According to r2SCAN meta-GGA, Ho$_{5}$Tl$_{2}$Sb$_{2}$ [Cmce, orthorhombic] has a volume of 27.9 Å³ per atom.
At the r2SCAN meta-GGA level, Bi$_{3}$MgO$_{7}$ [Pnma, orthorhombic] shows a volume of 13.3 Å³ per atom.
According to vdW-DF3-opt2, 1T-SiTe2 [P-3m1] has a volume of 27.4 Å³ per atom.
At the r2SCAN meta-GGA level, FeAl$_{3}$Si$_{2}$ [I4cm, tetragonal] shows a volume of 14.3 Å³ per atom.
At the r2SCAN meta-GGA level, rock salt hafnium nitride [Fm$\bar{3}$m, cubic] shows a volume of 11.6 Å³ per atom. In the lab, it shows a volume of 11.53 Å³/atom (diffraction).
According to HSE06+D3, CdGaPS [R3m] has a volume of 21.8 Å³ per atom.
At the r2SCAN meta-GGA level, Ag$_{2}$CuAsS$_{4}$ [I$\bar{4}$, tetragonal] shows a volume of 21.0 Å³ per atom.
According to r2SCAN meta-GGA, Zr21S8 [I4/m] has a volume of 19.8 Å³ per atom.
According to r2SCAN+U, TiVO$_{4}$ [Amm2, orthorhombic] has a volume of 10.2 Å³ per atom.
At the r2SCANh level, Ruddlesden–Popper Ba$_{3}$Zr$_{2}$O$_{7}$ shows a volume of 16.0 Å³ per atom.
At the r2SCAN+rVV10 level, Sc$_{3}$SiTe$_{2}$ [Immm, orthorhombic] shows a volume of 23.6 Å³ per atom.
According to r2SCAN+U+rVV10, magnesiochromite (magnesium chromite) has a volume of 10.3 Å³ per atom. In the lab, MgCr2O4 (Fd-3m) shows a volume of 10.33 Å³/atom (diffraction).